| Crystal | Symmetry | Case | Theory | Remark | Result | experiment |
|---|---|---|---|---|---|---|
| Nb<sub>3</sub>Co<sub>2</sub>Cu | P-3m1 | +1% uniaxial deformation along [11-20] | r²SCAN | - | mean transverse strain -0.320 % | - |
| IBr | P2<sub>1</sub>/c | P = 1 GPa | rVV10 | - | lowest optical phonon at the zone centre (negative if imaginary) 23.35 cm⁻¹ | - |
| H | Pa-3 | - | PBEsol+D3 | without LO-TO splitting | highest zone-center phonon frequency 4087 cm-1 | H2 (P63/mmc): highest zone-centre phonon 4150 cm⁻¹ (coherent Raman spectroscopy of the Q1(0) vibron) |
| WV<sub>2</sub>TaC<sub>4</sub> | R3m | - | PET-OMat-S (machine-learned potential) | without LO-TO splitting | highest zone-center phonon frequency 669 cm-1 | - |
| Sr2CaBN3 | P4/mmm | - | SevenNet-l3i5 (machine-learned potential) | - | lowest optical phonon at the zone centre (negative if imaginary) 64.33 cm⁻¹ | - |
| Li<sub>6</sub>PN | P-3m1 | m/n superlattice, m = 2, n = 2 | PET-OMat-S+D3(BJ) (machine-learned potential) | - | volume 10.8 Å³/atom | - |
| ScSeCl | F-43m | - | GW (G0W0 from PBE) | - | calculated band gap 2.65 eV | - |
| GaNbO<sub>4</sub> | F-43m | +1.5% uniaxial deformation along [110] | HSE06+BSE | - | binding energy of the lowest direct exciton 2.567 eV; energy of the lowest bright exciton 4.263 eV; refractive index at 589 nm with excitons 1.677 | - |
| ordered Hg<sub>0.375</sub>Cd<sub>0.625</sub>S | R3m | - | PET-MAD-S 1.6 (machine-learned potential) | - | shear modulus (Hill average) 13.08 GPa; Young's modulus (Hill average) 36.49 GPa; elastic constant C11 81.28 GPa; elastic constant C12 49.70 GPa; elastic constant C13 43.78 GPa; elastic constant C33 85.70 GPa | - |
| ordered Cd<sub>0.4</sub>Hg<sub>0.6</sub>Te | I-4m2 | - | r²SCAN | - | lowest optical phonon at the zone centre (negative if imaginary) 18.43 cm⁻¹ | - |
| V<sub>2</sub>InN | R-3m | - | PBEsol | - | elastic Debye temperature 431.6 K | - |
| InGaZnO<sub>4</sub> | R3m | under biaxial strain of -1% in the (0001) plane | r²SCAN | - | strain normal to the (0001) plane 0.950 % | - |